Simulation summary

Within MS1, In2Al2PSb3 (Pmm2) is found to have a calculated energy band gap of 0.67 eV.
ScGaZnO4 (R3m) was studied in HSE06 hybrid DFT, where its calculated energy band gap equals 4.21 eV.
cubic BAs (F-43m) (-3% uniaxial strain along [001]) was studied in DFT (PBEsol), where its calculated energy band gap equals 0.50 eV. Experiment gives unstrained BAs (cubic (zinc blende), F-43m) a band gap of 1.82 eV (single crystal, 300 K, UV-visible absorption).
Sr4PtAu (P4/mmm) was studied in HISS, where its calculated energy band gap equals 0.00 eV.
Within vdW-DF-C09, RbHgAuS2 (Cmme) (remark: doubtful: it relaxed to a cell whose proportions differ from the given one's by over 8%) is found to have a calculated energy band gap of 1.38 eV.
Pb3SnS4 (R-3m) was studied in TPSS, where its calculated energy band gap equals 0.16 eV.
Ca4TeSeF4 (Cmmm) (+3% biaxial strain in the (001) plane) was studied in DFT-LDA, where its calculated energy band gap equals 1.96 eV.
YHfRuIr (I4/mmm) was studied in r2SCAN meta-GGA, where its calculated energy band gap equals 0.00 eV.
Within HSE06 hybrid DFT, TiWV2Ge2 (P4mm) is found to have a calculated energy band gap of 0.00 eV.
RbMoSeO6 (P312) (+3% uniaxial strain along [11-20], other dimensions held) was studied in DFT (PBEsol), where its calculated energy band gap equals 0.00 eV.
Within BLYP, MgCO3 (P321) (+2% uniaxial strain along [0001], other dimensions held) is found to have a calculated energy band gap of 4.97 eV.
CSi3Ge4 (R3m) was studied in LAK, where its calculated energy band gap equals 0.00 eV.